4H-zinc monoselenide by HSE06@PBE => calculated band gap 2.13 eV [lab value: ZnSe (phase not stated): band gap = 2.82 eV (direct, low temperature)]
strontium calcium titanium oxide SrCaTi2O6 in I-42m by HSE06 => calculated smallest direct gap 3.822 eV
nickel monosilicide in Pmmn by PBE => volume 11.7 Å³/atom [lab value: NiSi (Pnma): volume = 12.09 Å³/atom (diffraction)]
Cr1 La1 O6 Te1 in P-31c, uniaxially strained by +0.75% along [11-20] by MACE-MPA-0 (machine-learned potential) => energy relative to the unstrained cell 0.387 meV/atom, uniaxial stress, positive in tension 1.213 GPa
cubic perovskite lead metastannate, at a pressure of 3 GPa by SevenNet-l3i5 (machine-learned potential) => volume 13.8 Å³/atom [lab value: PbSnO3 (Fd-3m) at ambient pressure: volume = 15.39 Å³/atom (diffraction)]
SnZnO2 in P3m1 by SevenNet-l3i5 (machine-learned potential) => formation energy -1.16 eV/atom
MnZn2Te3 in Imm2 by PBE (remark: not the ground state) => lattice constant a 4.404 Å, lattice constant b 13.21 Å, lattice constant c 6.240 Å, density 5.201 g/cm³, mean distance to the nearest neighbour 2.688 Å
chromium platinum telluride CrPtTe4 in P2/m by rev-vdW-DF2 => lattice constant a 5.595 Å, lattice constant b 3.989 Å, lattice constant c 6.854 Å, density 8.222 g/cm³, mean distance to the nearest neighbour 2.700 Å, β of the conventional cell 90.33 °
NiCoB2 in P21/m, -0.5% uniaxial strain along [100] by PET-OMAD-S (machine-learned potential) => volume 7.7 Å³/atom
C15 ZrV2 in Fd-3m, under biaxial strain of +1.2% in the (001) plane by LAK => density of states within about 0.2 eV of the Fermi level 2.228 states/eV per atom
Cd4 S1 Se1 Te2 in P3m1 by PBE => formation energy -0.51 eV/atom
C1 Ge11 in Cm by PBEsol => formation energy 0.20 eV/atom
Nb1 S4 Se4 W3 in P3m1 by GFN1-xTB (tight binding) => density of states within about 0.4 eV of the Fermi level 0.294 states/eV per atom, shear modulus (Hill average) 24.47 GPa, Young's modulus (Hill average) 64.28 GPa, elastic constant C11 166.6 GPa, elastic constant C12 32.05 GPa, elastic constant C13 14.08 GPa
Li2AuIn intermetallic in F-43m, at a pressure of 5 GPa by LDA => density of states within about 0.2 eV of the Fermi level 0.280 states/eV per atom, mean Fermi velocity 11.18 10⁵ m/s
yttrium titanium aluminum oxide YTiAl2O6 in R3 by PBEsol => formation energy -3.11 eV/atom
B1 Ga2 La1 O6 in R32 by MACE-MPA-0 (machine-learned potential) => lowest optical phonon at the zone centre (negative if imaginary) -31.30 cm⁻¹
Mn2Fe3 intermetallic in Fmmm, uniaxially strained by +2.4% along [010] by MEAM (force field) => volume 12.1 Å³/atom
NiFe intermetallic in Pm-3m by PBEsol => density of states within about 0.2 eV of the Fermi level 1.565 states/eV per atom, spin polarisation near the Fermi level -82.53 %, largest spin moment on one atom 2.683 μB [lab value: Fe0.5Ni0.5 (alloy, Fm-3m): ordered moment = 2.6 μB (for Fe, neutron diffraction and magnetometry)]
Ag2In intermetallic in Pmm2, under biaxial strain of +1.2% in the (100) plane by PET-OMAD-S (machine-learned potential) => volume 19.0 Å³/atom
lanthanum copper oxyselenide in P4/nmm, -1.5% equibiaxial strain in (110), other strain components zero by LDA (VWN) => hole mass (harmonic mean over directions) 0.547 m_e [lab value: LaCuOSe (P4/nmm): hole mass = 1.6 m_e (1.7e+21 carriers per cm³, 298 K, Mg-doped, degenerate p-type, epitaxial film, free-carrier absorption)]
AlB2-type hafnium diboride by PBE => density of states within about 0.2 eV of the Fermi level 0.101 states/eV per atom, Drude plasma energy (mean over directions) 4.750 eV, Drude plasma energy (in the basal plane) 4.836 eV, Drude plasma energy (along c) 4.575 eV, resistivity times mean free path, ρλ (mean over directions) 21.51 10⁻¹⁶ Ω m², resistivity times mean free path, ρλ (in the basal plane) 20.80 10⁻¹⁶ Ω m²
tungsten molybdenum telluride WMoTe4 in P-6m2 by rev-vdW-DF2 => formation energy -0.12 eV/atom
AgGa intermetallic in Cmmm, same cell size and shape as AgAl by PBEsol => mean distance to the nearest neighbour 2.697 Å, mean distance from the Ga site to its 10 nearest neighbours 2.808 Å
As1 B2 Sb1 in P-4m2, +2% equibiaxial strain in (001), other strain components zero by WC => calculated smallest direct gap 0.891 eV
wurtzite indium monoantimonide by PBEsol (remark: without LO-TO splitting) => highest zone-center phonon 175 cm-1 [lab value: InSb (zincblende, F-43m): highest zone-centre phonon = 179.6 cm⁻¹ (300 K, polarized micro-Raman)]
Cd2Zn2S3Se in P3m1 by PET-OMat-S (machine-learned potential) => elastic constant C44 20.37 GPa, Poisson's ratio (Hill average) 0.322, longitudinal speed of sound in a polycrystal 4.289 km/s, transverse speed of sound in a polycrystal 2.198 km/s, elastic Debye temperature 254.3 K
zinc(II) sulfate in F-43m by PBE => volume 20.2 Å³/atom [lab value: ZnSO4 (Pnma): volume = 11.55 Å³/atom (diffraction)]
yttrium gadolinium oxide YGdO3 in P3m1, uniaxially strained by -1% along [1-100] by PBEsol => largest spin moment on one atom 6.774 μB, energy relative to the unstrained cell 0.428 meV/atom, uniaxial stress, positive in tension -0.973 GPa
strontium tin oxide in R-3 by PBE+D3 => volume 15.3 Å³/atom [lab value: SrSnO3 (Pnma): volume = 13.13 Å³/atom (diffraction)]
defect chalcopyrite cadmium selenogallate by PBE => lattice constant a 5.869 Å, lattice constant c 10.98 Å, density 4.986 g/cm³, mean distance to the nearest neighbour 2.489 Å, shortest distance from Cd to its first shell of neighbours 2.687 Å, longest distance from Cd to its first shell of neighbours 2.687 Å [lab value: a = 5.73 Å (thiogallate type (defect chalcopyrite)), density = 5.32 g/cm³ (defect chalcopyrite)]
ZrMo2O8 in C2/c, +1% uniaxial strain along [100] by SevenNet-0 (machine-learned potential) => volume 13.7 Å³/atom [lab value: unstrained ZrMo2O8 (C2/c): volume = 13.00 Å³/atom (diffraction)]
WSSe in P-3m1, -1.5% uniaxial strain along [11-20] by GFN1-xTB (tight binding) => energy relative to the unstrained cell 2.483 meV/atom, uniaxial stress, positive in tension -3.017 GPa